First-principles data

B3AlP2Sb2 [P3m1, No. 156]
functional: DFT-r2SCAN
atomic volume: 17.5 Å³/atom

MgRb2I2Cl2 [I4/mmm, No. 139]
functional: DFT (LDA)
atomic volume: 37.1 Å³/atom

TiHfSi [P4/nmm, No. 129], +2.4% [110] uniaxial strain
functional: TM
atomic volume: 17.1 Å³/atom

CuCoP [P4/nmm]
functional: SOGGA
atomic volume: 11.4 Å³/atom

Al3Ba2Si [P-6m2, No. 187]
functional: optPBE-vdW
atomic volume: 29.8 Å³/atom

NaGaO2 [R-3m]
functional: DFT-PBEsol
atomic volume: 10.3 Å³/atom
measured: NaGaO2 (Pna21): volume 13.12 Å³/atom (diffraction)

NaBTiO4 [I-4]
functional: PET-OMat-S (machine-learned potential)
atomic volume: 13.1 Å³/atom

Y5Zn [P4/mmm]
functional: DFT-PBEsol
atomic volume: 27.9 Å³/atom

chalcopyrite copper aluminum ditelluride, (100)-plane biaxial strain: +1.5%
functional: DFT-PBEsol
atomic volume: 27.2 Å³/atom

Mg2KCsSbAs [Imm2, No. 44]
functional: DFT (LDA)
atomic volume: 30.2 Å³/atom

AlCsSeS [Ama2, No. 40], +0.5% [001] uniaxial strain
functional: TM
atomic volume: 34.9 Å³/atom

PtNiCuAl2 [Cm]
functional: DFT-r2SCAN
atomic volume: 14.4 Å³/atom

BaSrAu2Ga2Sn4 [Amm2]
functional: DFT-r2SCAN
atomic volume: 25.8 Å³/atom

AlGa2P2Sb [Cm]
functional: DFT-HSE06
atomic volume: 23.0 Å³/atom

Pd3Ti2Mg [P4/mmm, No. 123]
functional: DFT (LDA)
atomic volume: 14.7 Å³/atom

PbSnGe3Si3 [Pm, No. 6], (001)-plane biaxial strain: +1.6%
functional: SevenNet-0 (machine-learned potential)
atomic volume: 26.4 Å³/atom